| Compound | Space group | Case | Method | Volume [Å³/atom] | experimental value |
|---|---|---|---|---|---|
| TiO2(B) | C2/m | -1% uniaxial strain along [010] | PET-OMAD-S (machine-learned potential) | 11.7 | unstrained TiO2 (P42/mnm): volume = 10.41 Å³/atom (diffraction) |
| NiCoRuSi6 | P3m1 | - | r2SCAN+rVV10 | 13.4 | - |
| cubic TaKO3 | - | +0.8% biaxial strain in the (001) plane | DFT (PBE) | 13.0 | unstrained TaKO3 (Pm-3m): volume = 12.69 Å³/atom (298 K, diffraction) |
| Nb4C3Ge | P63/mmc | - | DFT (PBEsol) | 12.5 | - |